First-principles data

K2CdF2Br2 (No. 123)
functional: HSE06@PBE
theoretical minimum direct energy gap: 4.691 eV

RbBr (No. 221), +6.75% shear strain between [001] and [110]
functional: GW (G₀W₀@PBE)
theoretical minimum direct energy gap: 7.037 eV
experiment: unstrained RbBr (Fm-3m): band gap 7.7 eV (single crystal)

NaNbO2S (No. 123)
functional: PBE
theoretical minimum direct energy gap: 0.984 eV

Pb2ZrTiO6 (No. 25), -1% biaxial strain in the (001) plane
functional: HSE06
theoretical minimum direct energy gap: 3.621 eV

Pb2HfTiO6 (No. 25), -0.8% biaxial strain in the (001) plane
functional: r2SCANh
remark: doubtful: the k-points may have missed a band edge, or a crossing of bands
theoretical minimum direct energy gap: 3.534 eV

Sr3HfZr2O9 (No. 123)
functional: HSE06@PBE
theoretical minimum direct energy gap: 5.610 eV

Sb2Se2Te (No. 166)
functional: HSE06@PBE
theoretical minimum direct energy gap: 0.509 eV

HfTiW2N4O4 (No. 8)
functional: PW91
theoretical minimum direct energy gap: 1.316 eV

monoclinic KO3Cl, +2.25% shear strain between [100] and [010]
functional: r2SCAN0
theoretical minimum direct energy gap: 8.233 eV
experiment: unstrained KO3Cl (P21/m): band gap 8.0 eV (reflection and photoemission yield spectra)

ordered Sn0.25Si0.75 (No. 156), +3.6% uniaxial strain along [1-100]
functional: HSE06
theoretical minimum direct energy gap: 0.239 eV

β-TaNO, +1% uniaxial strain along [100]
functional: HSE06@PBE
theoretical minimum direct energy gap: 3.551 eV
experiment: unstrained TaNO (P21/c): smallest direct gap 2.67 eV (powder, optical)

Ge2TeSe (Pmc21)
functional: GW (G₀W₀@PBE)
theoretical minimum direct energy gap: 0.612 eV

ordered Sc0.8In0.2N (No. 12)
functional: PBEsol
theoretical minimum direct energy gap: 1.303 eV

InGaAl4N6 (Cm), -2% biaxial strain in the (010) plane
functional: PBEsol
theoretical minimum direct energy gap: 2.508 eV

SiO2 (Pna21)
functional: LDA
theoretical minimum direct energy gap: 5.462 eV
experiment: SiO2 (P42/mnm): optical gap 8.75 eV (single crystal, 290 K, optical absorption threshold)

Cd2PbGeO6 (No. 146)
functional: HSE06
theoretical minimum direct energy gap: 1.334 eV

YIn2Cu3O6 (No. 12), +1.2% uniaxial strain along [001]
functional: PBEsol
theoretical minimum direct energy gap: 1.049 eV

BiAsO4 (No. 82), at 1 GPa
functional: PBE+D3
theoretical minimum direct energy gap: 3.316 eV

InAl5P6 (Pmm2), on the lattice of InAl5As6
functional: PBEsol
theoretical minimum direct energy gap: 1.504 eV

Li2Co3TaO8 (No. 166)
functional: HSE06
theoretical minimum direct energy gap: 3.861 eV

SiGe11 (No. 156)
functional: HSEsol
remark: doubtful: the step to a band edge, which was taken from another method's bands, may not hold here
theoretical minimum direct energy gap: 0.151 eV

Sn2BiTaO6 (I4/m)
functional: LDA
theoretical minimum direct energy gap: 1.672 eV

perovskite CdTiO3 (No. 62)
functional: PBEsol
theoretical minimum direct energy gap: 2.191 eV
experiment: band gap 2.8 eV (powder, diffuse reflectance)

Ta2NiS5, ultrathin sheet
functional: HSE06
theoretical minimum direct energy gap: 0.275 eV

In4SeS3 (P3m1)
functional: HSE06@PBE
theoretical minimum direct energy gap: 1.355 eV

B1 CsI
functional: PW91
theoretical minimum direct energy gap: 4.066 eV
experiment: CsI (Pm-3m): band gap 6.4 eV

W3S5Se (Cm), +2% biaxial strain in the (001) plane
functional: LDA
theoretical minimum direct energy gap: 0.754 eV

MgTe (Fm-3m)
functional: PBEsol
theoretical minimum direct energy gap: 2.245 eV
experiment: MgTe (F-43m): band gap 3.5 eV (quoted in the Experimental column of Table 1)

NaLaZr2O6 (No. 38)
functional: GW (G₀W₀@PBE)
theoretical minimum direct energy gap: 5.464 eV

SnPtS4 (No. 12)
functional: GW (G₀W₀@PBE)
theoretical minimum direct energy gap: 2.026 eV

Zn4AlVO8 (No. 10)
functional: AM05+U
theoretical minimum direct energy gap: 1.142 eV

RbKS3 (No. 36), +3% uniaxial strain along [001], other dimensions held
functional: WC
theoretical minimum direct energy gap: 1.336 eV